Computed values

GaAlN2 in P3m1, +2% biaxial strain in the (0001) plane by GW (G₀W₀@PBE) => calculated VBM–CBM gap 4.02 eV
Ag$_{5}$CuSn$_{2}$ in No. 25 by MACE-MPA-0 (machine-learned potential) (remark: without LO-TO splitting) => top zone-centre optical mode 142 cm⁻¹
CaF2 in Pmc21 by DFT (PBEsol) => V/N 13.9 A^3/atom [observed: CaF2 (Fm-3m): volume 13.50 Å³/atom (100 K, diffraction)]
Ga$_{4}$O$_{3}$ in No. 11 by DFT-LDA => calculated VBM–CBM gap 0.00 eV
1T-HfSe2 in P-3m1, -1% uniaxial strain along [11-20] by PBE+D3(BJ) => E$_{strained}$ − E$_{unstrained}$ 1.058 meV atom⁻¹, axial stress under uniaxial loading (tensile positive) -1.172 GPa
HfZr$_{3}$WC$_{5}$ in No. 160, uniaxial strain ε = +1.5% along [11$\bar{2}$0] by vdW-DF-cx => electronic density of states near the Fermi level (within about 0.2 eV) 0.232 states/eV per atom
Hf$_{2}$CrN$_{3}$ in No. 164 by DFT (PBE) (remark: not the ground state) => formation enthalpy -1.31 eV atom⁻¹
ScInO$_{3}$ in No. 155 by r2SCAN meta-GGA => conduction-band effective mass 0.37 m_0
Hg$_{2}$ZnS$_{2}$Se in No. 44 by vdW-DF-cx => formation enthalpy -0.43 eV atom⁻¹
Cr2PI in Pmn21 by SevenNet-l3i5 (machine-learned potential) (remark: doubtful) => V/N 18.8 A^3/atom
Cs$_{2}$GeF$_{6}$ in No. 225 by r2SCAN meta-GGA => calculated VBM–CBM gap 7.37 eV
Mn2Fe3Co3 in Pmm2, +3.6% uniaxial strain along [100], other dimensions held by DFT (PBEsol) (remark: doubtful) => ⟨d$_{NN}$⟩ 2.398 Å, minimum distance from Fe to its nearest neighbors 2.381 Å, maximum distance from Fe to its first-shell neighbors 2.520 Å
Pb$_{2}$HfTiO$_{6}$ in No. 160 by DFT (PBEsol) => V/N 13.2 A^3/atom
MoRe in Cmm2 by DFT (PBE) => V/N 15.4 A^3/atom
Li$_{2}$AgSbO$_{4}$ in No. 187 by DFT (PBEsol) => formation enthalpy -1.12 eV atom⁻¹
In$_{6}$P$_{2}$As$_{3}$Sb in No. 156 by PET-OMat-S (machine-learned potential) => V/N 23.8 A^3/atom